First-principles data

Experimentally, ZrSiO4 (I41/amd) has a density of 4.6 g/cm³ (zircon, pycnometry). With r2SCAN0, we obtain for ZrSiO4 (I41/amd) a calculated least direct gap of 8.03 eV, a density of 4.71 g/cm³ and an energy above competing phases of -43 meV/atom.
Calculations on Ba1 Ca1 F7 Mo1 (P2_1/c) with r2SCAN+U yield a calculated least direct gap of 4.95 eV and a calculated band gap with spin-orbit coupling of 4.87 eV.
With HSE06 hybrid DFT, we obtain for As4 Ge1 Hg2 Si1 (I-4) a calculated least direct gap of 0.10 eV.
Calculations on Bi3 S6 Sb1 (P2_1/m) with HSE06 hybrid DFT yield a calculated least direct gap of 2.06 eV and a calculated band gap with spin-orbit coupling of 1.55 eV.
Calculations on Ba2 O10 Ru3 (C2/m) with r2SCAN meta-GGA yield a calculated least direct gap of 0.49 eV.
In the lab, LaNbO4 (monoclinic fergusonite, C2/c) shows a band gap of 4.35 eV (powder, UV-vis diffuse reflectance). In the lab, LaNbO4 (monoclinic, C2/c) shows a density of 5.906 g/cm³ (powder, X-ray density, XRD unit cell). With HSE06 hybrid DFT, we obtain for LaNbO4 (I41/a) a calculated least direct gap of 5.93 eV, a density of 5.80 g/cm³ and an energy above competing phases of -84 meV/atom.
With HSE06 hybrid DFT, we obtain for In3AsO7 (C2221) a calculated least direct gap of 2.77 eV and a calculated band gap with spin-orbit coupling of 2.52 eV.
Calculations on SnC6P2H18Cl4 (P2_1/c) with HSE06 hybrid DFT yield a calculated least direct gap of 4.44 eV.
With HSE06 hybrid DFT, we obtain for Cu3 P7 Sn1 (P2_1/m) a calculated least direct gap of 1.23 eV.
Calculations on O8 Sn1 Ti3 (Immm) with HSE06 hybrid DFT yield a calculated least direct gap of 3.44 eV, a density of 5.03 g/cm³ and an energy above competing phases of 50 meV/atom.
With HSE06 hybrid DFT, we obtain for As1 Se2 Te1 (P1) a calculated least direct gap of 1.08 eV and a calculated band gap with spin-orbit coupling of 0.93 eV.
Experimentally, Al0.8Ga0.2Sb (alloy, F-43m) has a band gap of 1.49 eV (300 K, cast ingot, p-type 8.6e17 to 2.8e18 cm-3, optical). With HSE06 hybrid DFT, we obtain for Al4 Ga1 Sb5 (Imm2) a calculated least direct gap of 1.79 eV and a calculated band gap with spin-orbit coupling of 1.35 eV.
Calculations on BaGa2B2O7 (Cmcm) with HSE06 hybrid DFT yield a calculated least direct gap of 6.02 eV, a calculated band gap with spin-orbit coupling of 5.99 eV, a density of 4.55 g/cm³ and an energy above competing phases of -7 meV/atom.
Measurements on Cr2WO6 (P42/mnm) find a density of 6680 kg/m³. Calculations on trirutile Cr2WO6 with HSE06 hybrid DFT yield a calculated least direct gap of 3.15 eV, a density of 6.87 g/cm³ and an energy above competing phases of 0 meV/atom.
With HSE06 hybrid DFT, we obtain for Mg3 Se4 Zn1 (Pmn2_1) a calculated least direct gap of 3.36 eV and a calculated band gap with spin-orbit coupling of 3.23 eV.
Calculations on B2 Ba1 Hf1 O6 (R-3) with HSE06 hybrid DFT yield a calculated least direct gap of 6.70 eV, a calculated band gap with spin-orbit coupling of 6.69 eV, a density of 5.49 g/cm³ and an energy above competing phases of -34 meV/atom.
With HSE06 hybrid DFT, we obtain for Ge1 P4 Sn1 Zn2 (I-4) a calculated least direct gap of 2.01 eV.
As measured, K2Mo3O10 (C2/c) has a density of 3.64 g/cm³ (single crystal, X-ray density, X-ray diffraction). With HSE06 hybrid DFT, we obtain for dipotassium trimolybdate (C2/c) a calculated least direct gap of 5.03 eV, a calculated band gap with spin-orbit coupling of 5.02 eV, a density of 3.41 g/cm³ and an energy above competing phases of -16 meV/atom.
With HSE06 hybrid DFT, we obtain for Cu1 Ho1 Pb1 Se3 (Pnma) (remark: 4f levels left out) a calculated least direct gap of 2.14 eV.
Calculations on Mg2CdSeS2 (Cmc21) with HSE06 hybrid DFT yield a calculated least direct gap of 3.39 eV and a calculated band gap with spin-orbit coupling of 3.32 eV.
Calculations on In3GeO6 (R-3) with HSE06 hybrid DFT yield a calculated least direct gap of 2.20 eV.
Calculations on As1 P1 Sn1 Zn1 (I2_12_12_1) with HSE06 hybrid DFT yield a calculated least direct gap of 1.14 eV, a calculated band gap with spin-orbit coupling of 1.07 eV, a density of 5.00 g/cm³ and an energy above competing phases of 5 meV/atom.
With HSE06 hybrid DFT, we obtain for Cu1 In1 Mg2 S4 (I-42m) a calculated least direct gap of 2.42 eV and a calculated band gap with spin-orbit coupling of 2.41 eV.
Calculations on Cr2Nb3O12 (P21212) with r2SCAN meta-GGA yield a calculated least direct gap of 0.26 eV.